Calculated properties

Pb₂Ge₂STe₃ (space group R3m); PBEsol; volume: 28 Å³/atom
H₄FeO₂Br₂ (space group C2/m); SevenNet-0 (machine-learned potential) (remark: doubtful: it relaxed to a cell whose proportions differ from the given one's by over 8%); volume: 16 Å³/atom
Y₂IrAuC (space group P4/mmm); r2SCAN+SOC; volume: 19 Å³/atom
TiRh (space group P2/m); PET-OMat-S (machine-learned potential); volume: 15 Å³/atom [lab value: TiRh (P4/mmm): volume 14.60 Å³/atom (diffraction)]
Nb6GePt (space group Pm-3); r2SCAN; volume: 17 Å³/atom
Mn2N (space group P63/mmc), at 2 GPa; PET-OMat-S (machine-learned potential); volume: 9 Å³/atom
InGaPAs (space group R3m), -3% biaxial strain in the (0001) plane; r2SCAN; volume: 23 Å³/atom
MnSe (space group I-4m2); PBEsol; volume: 23 Å³/atom [lab value: MnSe (P63mc): volume 24.70 Å³/atom (diffraction)]
Sr2SH2 (space group P-3m1); PBEsol; volume: 20 Å³/atom
B₇NP₆ (space group I4̄m2), -1.2% uniaxial strain along [001]; r2SCAN; volume: 11 Å³/atom
Cd₄STe₃ (space group R3m); HSEsol; volume: 31 Å³/atom
Mo₄RhPt₃ (space group Amm2); HSE06; volume: 15 Å³/atom
SrPb₅Se₆ (space group C2/m); HSE06; volume: 30 Å³/atom
cubic boron nitride, +1.2% uniaxial strain along [111]; LDA; volume: 6 Å³/atom [lab value: unstrained BN (F-43m): volume 5.91 Å³/atom (diffraction)]
KAlSeTe (space group I2₁2₁2₁); PBEsol; volume: 32 Å³/atom
InAl₅As₃Bi₃ (space group P3m1); HISS; volume: 28 Å³/atom
Cd₃Zn₂Se₄Te (space group Cm); HSE06; volume: 28 Å³/atom
NbNiSi (space group Imma); PBEsol; volume: 13 Å³/atom
potassium nitrite (space group Imm2); LDA; volume: 17 Å³/atom [lab value: KNO2 (Cm): volume 18.41 Å³/atom (diffraction)]
CuInSiS4 (space group I-4); optB88-vdW; volume: 22 Å³/atom
strontium digallide (space group I4₁/amd); SevenNet-0 (machine-learned potential); volume: 26 Å³/atom
B₄N₂PAs (space group R3m), +1.6% uniaxial strain along [11-20]; GFN1-xTB (tight binding); volume: 9 Å³/atom
PSI (space group P3m1); PET-OMat-S+D3(BJ) (machine-learned potential); volume: 24 Å³/atom
Ti₅Si (space group Cmmm); PBEsol (remark: doubtful: it relaxed to a cell whose proportions differ from the given one's by over 8%); volume: 16 Å³/atom